CoPd in R-3m, no. 166 (+2% uniaxial strain along [0001]) was studied in GGA-PBEsol, where its unit cell dimension a equals 2.626 angstrom, its c-axis lattice parameter equals 12.94 angstrom, its density equals 10.66 g/cc, its mean distance to the closest neighbouring atom equals 2.626 angstrom, its minimum first-shell coordination distance d_min of Pd equals 2.626 angstrom and its maximum first-shell bond length around palladium equals 2.636 angstrom.
Within GGA-PBE, Th2S3-type Ti2O3 in Pnma (+2% biaxial strain in the (001) plane) is found to have a unit cell dimension a of 8.036 angstrom, a b-axis lattice constant of 2.910 angstrom, a c-axis lattice parameter of 8.073 angstrom, a density of 5.057 g/cc, a mean distance to the closest neighbouring atom of 2.048 angstrom and a minimum first-shell coordination distance d_min of O of 2.009 angstrom. As measured, Ti2O3 (Pnma) has a = 7.824, b = 2.85, c = 8.121 Å (powder, synchrotron X-ray diffraction, on the paper's own axes). As measured, unstrained Ti2O3 (trigonal, R-3c) has a density of 4.6 g/cm³.
Within GGA-PBE, a sheet of SnSSe is found to have a unit cell dimension a of 3.781 angstrom, a b-axis lattice constant of 19.60 angstrom, a mean distance to the closest neighbouring atom of 2.641 angstrom and a vertical distance between the top and bottom atoms of 3.303 angstrom.
Within GGA-PBEsol, Ta2CS in Amm2, no. 38 is found to have a unit cell dimension a of 6.128 angstrom, a b-axis lattice constant of 9.443 angstrom, a c-axis lattice parameter of 5.893 angstrom, a density of 11.86 g/cc, a mean distance to the closest neighbouring atom of 2.176 angstrom and a minimum first-shell coordination distance d_min of C of 2.018 angstrom.
Within PBE+U, Cd3Ni3B4O12 in R3, no. 146 is found to have a unit cell dimension a of 8.462 angstrom and a c-axis lattice parameter of 12.77 angstrom.
Within GGA-PBE, ordered In0.5Al0.5N in P3m1, no. 156 is found to have a unit cell dimension a of 3.336 angstrom, a c-axis lattice parameter of 5.500 angstrom, a density of 5.318 g/cc, a mean distance to the closest neighbouring atom of 1.967 angstrom, a minimum first-shell coordination distance d_min of In of 2.115 angstrom and a maximum first-shell bond length around indium of 2.203 angstrom.
ordered Mg0.5Cd0.5S in R-3m, no. 166 (-2.4% uniaxial strain along [11-20]) was studied in GGA-PBE, where its unit cell dimension a equals 3.792 angstrom, its c-axis lattice parameter equals 18.73 angstrom, its density equals 4.355 g/cc, its mean distance to the closest neighbouring atom equals 2.637 angstrom, its minimum first-shell coordination distance d_min of Cd equals 2.718 angstrom and its maximum first-shell bond length around cadmium equals 2.747 angstrom.
Within PBE+D3(BJ), ScTaSe2Te2 in P3m1, no. 156 (+1% uniaxial strain along [11-20]) is found to have a unit cell dimension a of 3.552 angstrom, a c-axis lattice parameter of 13.54 angstrom, a density of 7.120 g/cc, a mean distance to the closest neighbouring atom of 2.696 angstrom, a minimum first-shell coordination distance d_min of Sc of 2.570 angstrom and a maximum first-shell bond length around scandium of 2.573 angstrom.